DFT results

In experiments on unstrained GeO2 (P42/mnm), the volume is 9.26 Å³/atom (diffraction). LDA gives rutile GeO2 (P42/mnm) (+0.8% uniaxial strain along [100]) a cell volume per atom of 9.1 Å3/atom. HSE06@PBE gives In6P5As (#8) a theoretical smallest direct gap of 1.195 eV. LDA gives ZrAl2BaO6 (#11) (external pressure of 6 GPa) (remark: doubtful) a directionally averaged hole effective mass (harmonic mean) of 1.331 m_e. GGA-PBE predicts that NbTaLi2O6 (#146) ([11-20], [0001] shear strain component = +0.75%) has an electron band mass of 1.31 m_e. PET-OMat-S (machine-learned potential) gives Co6MoTa (#123) (remark: without LO-TO splitting) a maximum zone-center phonon frequency (no LO-TO splitting) of 269 cm^-1. In experiments on Ge (Fd-3m), the Poisson's ratio is 0.26 (296 K), the microindentation hardness is 7.644 GPa, the longitudinal speed of sound is 5400 m/s (low frequency), the transverse speed of sound is 3.18 km/s (298 K, quasi-isotropic) and the Debye temperature is 374 K (compiled low-temperature limit). r²SCAN predicts that germanium has a ν_VRH of 0.199, an empirically predicted hardness HV of 8.324 GPa, a vL (polycrystal) of 5.279 km s⁻¹, a polycrystalline shear wave velocity of 3.236 km s⁻¹ and a Debye temperature ΘD from the average sound velocity of 374.4 K. SCAN predicts that a two-dimensional (2D) nanosheet of indium(I) iodide has a theoretical smallest direct gap of 2.613 eV. PET-OMat-S (machine-learned potential) predicts that TaVO4 (#65) (+2.4% [001] uniaxial strain) has a cell volume per atom of 11.6 Å3/atom.